Simulation summary

[PBEsol] BaAgZn₂Ga (space group Imm2) (remark: without LO-TO splitting): top zone-centre optical mode = 177 cm^-1
[r2SCAN+D3(BJ)] LiIrO₂ (space group R-3m) (remark: without LO-TO splitting): top zone-centre optical mode = 517 cm^-1
[PET-MAD-S 1.6 (machine-learned potential)] galena (PbS) (remark: without LO-TO splitting): top zone-centre optical mode = 72 cm^-1 [experiment: highest zone-centre phonon 65.04 cm⁻¹ (300 K, zone-centre TO phonon)]
[PBEsol] Ca₂BiBr (space group R-3m) (remark: without LO-TO splitting): top zone-centre optical mode = 196 cm^-1